First-principles data

Q: What does GGA-PBEsol give for zinc blende GaN with Lu on 4.17% of the cation sites (stress-free, one quasi-random Ga46Lu2N48 cell) (remark: not checked against measurements)?
A: The lattice constant a is 4.523 Å.

Q: What does LDA give for Al/Ta co-substituted Pca2₁ ZrO$_2$ (Al on 6.25% of cation sites, Ta on 6.25% of cation sites) ((001) film at -2% biaxial strain, one quasi-random Zr28Al2Ta2O64 cell) (remark: not checked against measurements)?
A: The lattice constant a is 5.103 Å, the lattice constant b is 4.877 Å and the lattice constant c is 5.076 Å.

Q: What does GGA-PBEsol give for hcp elemental cadmium?
A: The lattice constant a is 2.957 Å and the lattice constant c is 5.541 Å.
As measured, it has a = 2.979, c = 5.618 Å.

Q: What does r²SCAN give for wz-GaN with a cation-site Y concentration of 8.33% ((0001) film at -1% biaxial strain, one quasi-random Ga44Y4N48 cell) (remark: not checked against measurements)?
A: The lattice constant a is 3.207 Å and the lattice constant c is 5.255 Å.

Task: estimate the r²SCAN result for niobium(II) oxide [Pm$\bar{3}$m].
Answer: lattice constant a 4.217 Å
As measured, NbO (Pm-3m) has a = 4.211 Å (cubic).

Task: estimate the GGA-PBEsol result for L21 InCu$_2$Lu.
Answer: lattice constant a 6.448 Å
As measured, it has a = 6.509 Å (MnCu2Al type).

Task: estimate the r2SCAN+rVV10 result for wurtzite GaN with In on 33.3% of the cation sites (stress-free, one quasi-random Ga32In16N48 cell) (remark: not checked against measurements).
Answer: lattice constant a 3.295 Å and lattice constant c 5.349 Å

Task: estimate the LDA result for zb-AlN:Zn,Zr with Zn on 16.7% and Zr on 16.7% of cation sites (stress-free, one quasi-random Al32Zn8Zr8N48 cell) (remark: not checked against measurements).
Answer: lattice constant a 4.467 Å

Task: estimate the r²SCAN result for rs-GaN with 18.8% Zr and 6.25% charge-compensating vacancies on the cation sites (stress-free, one quasi-random Ga36Zr9N48 cell) (remark: not checked against measurements).
Answer: lattice constant a 4.336 Å

Task: estimate the GGA-PBEsol result for wz-GaN with a cation-site Gd concentration of 8.33% ((0001) film at +2% biaxial strain, one quasi-random Ga44Gd4N48 cell) (remark: not checked against measurements).
Answer: lattice constant a 3.304 Å and lattice constant c 5.161 Å

Q: What does LDA give for zb-GaN:Mg,Si with Mg on 12.5% and Si on 12.5% of cation sites (stress-free, one quasi-random Ga36Mg6Si6N48 cell) (remark: not checked against measurements)?
A: The lattice constant a is 4.437 Å.

Task: estimate the LDA result for wz-Al$_{0.75}$Sc$_{0.25}$N with a cation-site In concentration of 8.33% (stress-free, one quasi-random Al32Sc12In4N48 cell) (remark: not checked against measurements).
Answer: lattice constant a 3.229 Å and lattice constant c 5.028 Å

Task: estimate the r2SCAN+rVV10 result for rutile TiO$_2$ with 1 Ti replaced by Al and 1 O by F in a supercell of 8 formula units (lowest arrangement found, (110) film clamped to the lattice of IrO2, space group Cm, the ideal rutile cell's axes a ≤ b) (remark: not checked against measurements).
Answer: lattice constant a 4.472 Å, lattice constant b 4.472 Å, lattice constant c 3.161 Å, volume per formula unit 31.60 Å³ and largest deviation of a cell angle from 90° 0.8 degrees

Task: estimate the GGA-PBEsol result for wurtzite Al$_{0.75}$Sc$_{0.25}$N in which Mg replaces 2.08% of the cations and O replaces 2.08% of the anions (stress-free, one quasi-random Al35Sc12MgN47O cell) (remark: not checked against measurements).
Answer: lattice constant a 3.228 Å and lattice constant c 4.998 Å

Q: What does r²SCAN give for layered hexagonal (held flat) AlN with Lu on 16.7% of the cation sites (clamped to the wurtzite phase's (0001) plane at +2% biaxial strain, one quasi-random Al40Lu8N48 cell) (remark: not checked against measurements)?
A: The lattice constant a is 3.276 Å and the lattice constant c is 4.472 Å.

Task: estimate the r²SCAN result for In$_{11}$Sr$_3$ [Immm] (axes a < b < c).
Answer: lattice constant a 4.910 Å, lattice constant b 11.294 Å and lattice constant c 14.395 Å
In experiments on it, a = 4.926, b = 11.212, c = 14.247 Å (170 K, diffraction, on the paper's own axes).

Q: What does GGA-PBEsol give for polar o-ZrO$_2$ with 12.5% of the cations replaced by Al and 3.12% of the O sites left vacant as compensation (stress-free, one quasi-random Zr28Al4O62 cell) (remark: not checked against measurements; the polar phase is strongly distorted)?
A: The lattice constant a is 5.225 Å, the lattice constant b is 5.019 Å and the lattice constant c is 5.049 Å.

Q: What does r²SCAN give for D011 NiAl$_3$?
A: The lattice constant a is 6.5829 Å, the lattice constant b is 7.3076 Å and the lattice constant c is 4.7676 Å.
Experiment gives NiAl3 (Pnma) a = 6.61 Å (ε, oP16, on the paper's own axes).

Q: What does GGA-PBEsol give for Ruddlesden-Popper Ca4Ti3O10 (stress-free, space group P21/c, the ideal Ruddlesden-Popper cell's axes a ≤ b) (remark: the Ruddlesden-Popper cell can't hold tilts that may lower it)?
A: The lattice constant a is 3.820 Å, the lattice constant b is 3.820 Å, the lattice constant c is 26.903 Å and the volume per formula unit is 196.29 Å³.

Q: What does r2SCAN+rVV10 give for polar orthorhombic (Pca21) ZrO2 with Sn on 3.12% of the cation sites and uncompensated vacancies on 3.12% of the O sites (stress-free, one quasi-random Zr31SnO62 cell) (remark: not checked against measurements)?
A: The lattice constant a is 5.281 Å, the lattice constant b is 5.055 Å and the lattice constant c is 5.090 Å.

Task: estimate the r²SCAN result for the disordered fcc Ag$_{0.75}$Pd$_{0.25}$ alloy.
Answer: lattice constant a 4.050 Å, mean Ag-Ag bond length 2.876 Å, mean Ag-Pd bond length 2.849 Å and mean Pd-Pd bond length 2.848 Å

Q: What does HSE give for wurtzite GaN with Nd on 4.17% of the cation sites (stress-free, one quasi-random Ga46Nd2N48 cell) (remark: not checked against measurements)?
A: The lattice constant a is 3.216 Å and the lattice constant c is 5.215 Å.

Q: What does r2SCAN+rVV10 give for rocksalt-structured GaN with 25% of its cation sites taken by Ca and 25% by Hf (stress-free, one quasi-random Ga24Ca12Hf12N48 cell) (remark: not checked against measurements)?
A: The lattice constant a is 4.544 Å.

Task: estimate the LDA result for wurtzite-structure Al$_{0.75}$Sc$_{0.25}$N with 12.5% anion-site occupancy by oxygen and 4.17% charge-compensating metal-site vacancies (stress-free, one quasi-random Al34Sc12N42O6 cell) (remark: not checked against measurements).
Answer: lattice constant a 3.210 Å and lattice constant c 4.919 Å